Calculated properties

PbSiCTe [R3m], at 3 GPa; HSE06+SOC; calculated direct band gap 0.684 eV
Y4AsO4Cl [P2/m], +1% uniaxial strain along [010]; r²SCAN; me* 0.72 m_e
Nb2CN [P3m1], +1.2% uniaxial strain along [1-100]; PBEsol; DOS near EF (about ±0.2 eV) 0.689 states/eV per atom; avg. Fermi velocity vF 3.694 10⁵ m/s; E(ε) − E(0) 0.280 meV/atom; σ (uniaxial, tension positive) 0.604 GPa
titanium(III) oxychloride, freestanding sheet, +1.2% biaxial strain in its plane; PBE; DOS near EF (about ±0.2 eV) 0.517 states/eV per atom
sulfur dioxide [Pmc21]; PBE+D3; V/N 15.0 Å^3/atom; vs measured: SO2 (Aea2): volume 18.45 Å³/atom (143 K, diffraction)
PbGe2Se3 [P-3m1]; PBE; mass per unit volume 6.521 g/cm³; average nearest-neighbor distance 2.889 Å; unit-cell edge length a 4.118 Å; lattice parameter c 10.22 Å; average nearest-neighbor distance at the 6-coordinate Se site 2.928 Å
SnHfO3 [I4/m]; PBEsol; formation energy -2.58 eV per atom
cubic perovskite strontium cobaltite; PBE+U; magnetic moment 0.65 μB/atom; vs measured: net moment 0.5 μB/atom (on a bulk sample)
FeCoSi4 [R-3m], +2.4% biaxial strain in the (0001) plane; PBEsol (remark: doubtful); E(ε) − E(0) 12.05 meV/atom
cubic lanthanum aluminate, -3% uniaxial strain along [111]; TPSS; V/N 10.7 Å^3/atom; vs measured: unstrained LaAlO3 (Pm-3m): volume 11.08 Å³/atom (diffraction)
BiSbS3, freestanding sheet, on the lattice of BiSbSe3; r2SCAN+SOC (remark: doubtful); VBM depth below vacuum 6.33 eV
tetragonal WO3 [P4/ncc]; PW91 (remark: doubtful: it includes the strain energy of another functional's geometry); formation energy -2.22 eV per atom; vs measured: WO3 (P21/c): formation enthalpy -842.9 kJ/mol